When BaSrRu2O6 (Amm2) is calculated with r²SCAN, the volume is 12.6 Å³ per atom. We ran PBEsol on HfZrTi2Nb2N6 (P3m1, No. 156) and found that its volume is 10.5 Å³ per atom. We ran PBE on InGaNSb (Pmm2) and found that its volume is 21.8 Å³ per atom. We ran PBEsol on MgBi2O5 (Cmcm, No. 63) and found that its volume is 15.5 Å³ per atom. We ran PBEsol on Hf3Zr2N5 (R-3m, No. 166) and found that its volume is 11.5 Å³ per atom. When TaWS4 (P-6m2) is calculated with rev-vdW-DF2, the volume is 18.6 Å³ per atom. When gallium phosphate (GaPO4) (Pnma, No. 62) is calculated with LDA, the volume is 10.3 Å³ per atom. As measured, GaPO4 (P3121) has a volume of 12.60 Å³/atom (173 K, diffraction). When BVC2 (P63mc) is calculated with r2SCAN+rVV10, the volume is 9.0 Å³ per atom. We ran MACE-MPA-0+D3(BJ) (machine-learned potential) on YAH (yttrium orthoaluminate) and found that its volume is 11.9 Å³ per atom. Experimentally, YAlO3 (P63/mmc) has a volume of 12.34 Å³/atom (diffraction). When dhcp copper is calculated with MEAM (force field), the volume is 11.8 Å³ per atom. Measurements on Cu (Fm-3m) find a volume of 11.81 Å³/atom (diffraction). We ran PBEsol on Mn3Pd3AsP2 (P-6, No. 174) and found that its volume is 13.9 Å³ per atom. We ran SevenNet-0 (machine-learned potential) on BaCaF2Cl2 (P4mm, No. 99) (uniaxial [001] strain of +1.6%) and found that its volume is 21.0 Å³ per atom.